Calculated properties

According to GFN1-xTB (tight binding), lonsdaleite Ge ((0001) biaxial strain, ε = +1.2%) has an E(ε) − E(0) of 3.076 meV/atom and an avg. in-plane stress (+ = tension) of 1.660 GPa.
At the r2SCAN meta-GGA level, Ge3C5 (P-43m) (remark: without LO-TO splitting) shows a top zone-centre optical mode of 853 cm⁻¹.
Experimentally, NbN (hexagonal epsilon, P63/mmc) has a bulk modulus of 373 GPa (ceramic, 300 K, ultrasonic measurements). At the PET-OMat-S (machine-learned potential) level, WC-type NbN (P-6m2) shows a compression modulus of 316 GPa.
At the PBE+D3(BJ) level, AlB7N8 (Amm2) shows an average electron effective mass of 0.61 m0.
When BaS (Fm-3m) is measured, the volume is 32.58 Å³/atom (diffraction). At the MACE-MPA-0+D3(BJ) (machine-learned potential) level, NaCl-type BaS shows a volume per atom of 32.8 Å^3/atom.
At the GW (G0W0@PBE) level, ordered Na0.5Li0.5Cl0.5Br0.5 (R3m) (under an applied pressure of 1 GPa) shows a computed minimum direct band gap of 7.110 eV.
According to r²SCAN+D3(BJ), S8TaW3 (Pmm2) (under an applied pressure of 2 GPa) has a mean density of states in a window of roughly ±0.4 eV centred on E_F of 0.199 states/eV per atom.
According to DFT (PBE), LiAlTi2O6 (Pmm2) (on the lattice of LiAlZr2O6) (remark: doubtful: the cells may differ in a second way, such as a distortion that only some of them made, so their differences needn't come from the stated change) has an average nearest-neighbor distance ⟨d_NN⟩ of 1.854 Å and an average Ti-site bond length (5 nearest neighbors) of 1.995 Å.
According to r²SCANh, In2PAs (P3m1) has a computed minimum direct band gap of 0.774 eV.
Experiment gives ZrS2 (P-3m1) a highest zone-centre phonon of 332.7 cm⁻¹ (1T trigonal (phase I), powder, Raman scattering). At the DFT-LDA level, ZrS2 (P-3m1) (remark: without LO-TO splitting) shows a top zone-centre optical mode of 331 cm⁻¹.
According to r²SCAN+SOC, Ag17La2 (R-3m) has a mean density of states in a window of roughly ±0.4 eV centred on E_F of 0.445 states/eV per atom.
Measurements on unstrained C (Fd-3m) find a volume of 5.67 Å³/atom (313 K, diffraction). According to AIREBO (force field), diamond (C) ((111) biaxial strain, ε = -0.5%) has a volume per atom of 5.6 Å^3/atom.
At the PET-MAD-S 1.6+D3(BJ) (machine-learned potential) level, Al2B4N5P (Amm2) shows a volume per atom of 12.7 Å^3/atom.
According to vdW-DF-C09, AlBa2O6Ta (P4/mmm) ((100) biaxial strain, ε = -2%) has an average electron effective mass of 0.40 m0.
Experimentally, Sn (I41/amd) has a volume of 27.05 Å³/atom (diffraction). According to r2SCAN meta-GGA, face-centered cubic Sn has a volume per atom of 27.4 Å^3/atom.
At the EAM (force field) level, AlCuNi (Cm) (-1.2% strain applied along the [001] axis) (remark: doubtful: it relaxed to a cell whose proportions differ from the given one's by over 8%) shows an E(ε) − E(0) of 0.290 meV/atom and a uniaxial stress (tension positive) of -0.608 GPa.
According to GLLB-SC, O5WZr (Pm) ((001) biaxial strain, ε = +2%) (remark: doubtful) has an average electron effective mass of 0.89 m0.
At the SCAN level, TiSn3S8 (Cmmm) (at 1.5 GPa) shows a mean density of states in a window of roughly ±0.4 eV centred on E_F of 0.324 states/eV per atom.
At the DFT-LDA level, ordered Hf0.5Zr0.5SiSe4 (Pmm2) (under an applied pressure of 7.5 GPa) shows a computed VBM–CBM gap of 0.00 eV.
According to PET-MAD-S 1.6+D3(BJ) (machine-learned potential), MoS4Sn (P-6m2) ((0001) biaxial strain, ε = -0.75%) (remark: without LO-TO splitting) has a top zone-centre optical mode of 415 cm⁻¹.
Measurements on unstrained SiO2 (P3221) find a volume of 12.56 Å³/atom (diffraction). According to DFT (PBEsol), SiO2 (Pna21) (-0.8% uniaxial strain along [001]) has a volume per atom of 14.9 Å^3/atom.
According to WC, CMo2NTi2 (I-4m2) (under an applied pressure of 12 GPa) has a mean density of states in a window of roughly ±0.2 eV centred on E_F of 0.780 states/eV per atom.
When O3PbTi (P4mm) is measured, the formation enthalpy is -1195 kJ/mol (298 K). At the MS2 level, O3PbTi (P4mm) (remark: doubtful: it includes the strain energy of another functional's geometry) shows an E_f of -2.45 eV per atom.
Experiment gives CuI (F-43m) a volume of 27.74 Å³/atom (diffraction). According to GFN1-xTB (tight binding), gamma-CuI (F-43m) (initial structure: zinc blende) has a volume per atom of 29.7 Å^3/atom.